First-principles data

KIrIO6 (P312) was studied in r²SCAN, where its net spin moment equals 0.1 Bohr magnetons per atom.
V2Ru3Ge2 (R3m) was studied in r²SCAN, where its heat of formation equals -0.4 eV per atom.
Within r2SCAN+rVV10, hexagonal CsCdCl3 (P63/mmc) is found to have an energy separation between the two highest valence bands of 0.00 eV.
Sr2Mn2CmO7 (I4/mmm) was studied in HSE, where its computed band gap equals 0.0 eV.
LaMgCo2Ge2 (P4mm) was studied in r²SCAN, where its net spin moment equals 0.3 Bohr magnetons per atom.
AuSn₄Sb (Cmcm, No. 63) was studied in r²SCAN, where its per-atom electron population of the occupied Sb(5s) states equals 1.8, its occupied Sb 5s band centre relative to E_F equals -9.00 eV, its per-atom electron population of the occupied Sb(5p) states equals 3.2 and its occupied Sb 5p band centre relative to E_F equals -2.88 eV.
Within HSE, Rb₂SmTmS₄ (P2/m, No. 10) (remark: 4f levels left out) is found to have a computed band gap of 3.1 eV.
Within r²SCAN, ScCu6Ga4 (P-6m2) is found to have a per-atom electron population of the occupied Sc(3d) states of 1.9, an occupied Sc 3d band centre relative to E_F of -1.67 eV, a per-atom electron population of the occupied Cu(3d) states of 9.7, an occupied Cu 3d band centre relative to E_F of -3.51 eV, a per-atom electron population of the occupied Ga(4s) states of 1.3 and an occupied Ga 4s band centre relative to E_F of -6.92 eV.
Within r²SCAN, Sc4TiGa5 (P4/mmm) is found to have a volume per atom of 18 Å³/atom.
Within r2SCAN+U, BaYMn₂O₅ (P4/mmm, No. 123) is found to have a light transmittance τ_v of a 10 nm layer of 95 %, a hyperbolic spectral bandwidth Δ(ħω) of 1.09 eV and an absorptive part ε_2 of the interband dielectric function averaged from 800 to 2500 nm of 0.04.
As measured, C8H4O8Pb2 (P-1) has a volume of 11.03 Å³/atom (293 K, diffraction). C₈H₄O₈Pb₂ (P1̄, No. 2) was studied in r2SCAN+rVV10, where its volume per atom equals 11 Å³/atom.
Mg₂CuGa (Cmcm, No. 63) was studied in r²SCAN, where its mean Bader atomic volume of magnesium equals 6.8 Å^3, its mean Bader atomic volume of copper equals 22.5 Å^3 and its mean Bader atomic volume of gallium equals 32.7 Å^3.
Within r2SCAN+rVV10, TlCmS₂ (R3̄m, No. 166) is found to have a heat of formation of -1.6 eV per atom.
Within r²SCAN, PaSiB (P6̄m2, No. 187) is found to have a dip position in the reflection spectrum of 410 nm and a reflectance at the local minimum of the reflection spectrum of 41 %.
Mn₆Co₅Ru (Immm, No. 71) was studied in r²SCAN, where its site-projected magnetic moment of Ru equals -0.59 μB.
NpIr₂B₂C (I4/mmm, No. 139) was studied in r²SCAN, where its electronic density of states at the Fermi level N(E_F) equals 0.37 per eV per atom.
Within r²SCAN, GaP (gallium phosphide) (P4₂/mnm, No. 136) is found to have an energy separation between the two highest valence bands of 0.00 eV.
Y₂CuB₄O₁₀ (P2₁/c, No. 14) was studied in r2SCAN+U, where its nearest-neighbour B–O distance equals 1.41 angstrom, its nearest-neighbour Cu–O distance equals 1.94 angstrom and its nearest-neighbour Y–O distance equals 2.21 angstrom.
LiScNpS4 (Imma) was studied in r²SCAN, where its m_e* equals 9.90 mₑ.
Within HSE, Ba₈Bi₄H₂O (I4/mmm, No. 139) is found to have a computed band gap of 1.0 eV.
Sc₂Zn₆Si₃ (P6̄2m, No. 189) was studied in r²SCAN, where its volume per atom equals 16 Å³/atom.
MnCuZn₂ (Fm3̄m, No. 225) was studied in r²SCAN, where its bulk modulus K equals 114 GPa.
Experimentally, Bi2Se3 (R-3m) has an electronic permittivity of 29 (in the basal plane, 298 K, from oscillator fit, free-carrier term separated, infrared reflectance). Within r2SCAN+rVV10 shifted to the HSE06 gap, Bi₂Se₃ (bismuth(III) selenide) (C2/m, No. 12) is found to have a n_∞ of 3.87, an ε_∞ of 15.0, a real part of the complex refractive index at 589 nm of 4.85, a zero-frequency electronic birefringence Δn(0) of 0.375, a Δn(589 nm) of 1.247 and a direct absorption edge (α = 1 μm⁻¹) of 1.29 eV.
Within r²SCAN, Y₂Pt₄ZnGe₃ (P4̄m2, No. 115) is found to have a heat of formation of -0.9 eV per atom.
CrTiSbO₆ (P4₂nm, No. 102) was studied in r2SCAN+U, where its linear pressure coefficient of E_g equals -5.8 meV/GPa, its computed band gap volume deformation potential equals 1.29 eV, its computed V(∂E_g^dir/∂V) equals 1.27 eV, its volume dependence of the magnetic moment, ∂ln m/∂ln V equals 0.19 and its inverse volume compressibility equals 221 GPa.
LaZnAsN (P6₃mc, No. 186) was studied in HSE, where its computed band gap equals 0.0 eV.
Within r2SCAN shifted to the HSE06 gap, Cs3Ca2HgF9 (P-3m1) is found to have a n_∞ of 1.54, an ε_∞ of 2.38, a real part of the complex refractive index at 589 nm of 1.55, a zero-frequency electronic birefringence Δn(0) of 0.000, a Δn(589 nm) of 0.000 and a constringence of 72.
Within r²SCAN, PdRu₂O₆ (P321, No. 150) is found to have a heat of formation of -0.9 eV per atom.
Within r²SCAN, orthorhombic zinc monoantimonide is found to have a per-atom electron population of the occupied Zn(3d) states of 10, a mean energy of the filled zinc 3d states measured from the valence band edge of -7.69 eV, a per-atom electron population of the occupied Sb(5s) states of 1.8, a mean energy of the filled antimony 5s states measured from the valence band edge of -9.62 eV, a per-atom electron population of the occupied Sb(5p) states of 4.0 and a mean energy of the filled antimony 5p states measured from the valence band edge of -3.03 eV.
Within r²SCAN, CsCe(SeO₄)₂ (P3̄, No. 147) is found to have a net spin moment of 0.0 Bohr magnetons per atom.
Within r²SCAN, Ag6AlSn (P4/mmm) is found to have a CIE L* of 91, a CIELAB red-green coordinate a* of 1, a CIE b* of 15 and a metric chroma C*_ab of 15.
Within r²SCAN, Ti₅FeRh₆ (Immm, No. 71) is found to have a plasma frequency ω_p of 3.23 eV, an rms Fermi velocity ⟨v_F²⟩^(1/2) of 3.12 ×10⁵ m/s, a λ × ρ_0 of 16.7 ×10⁻¹⁶ Ω m², a ħω_p,min of 2.65 eV, an ω_p,max of 3.90 eV and a resistivity–mean free path product along the best axis of 11.0 ×10⁻¹⁶ Ω m².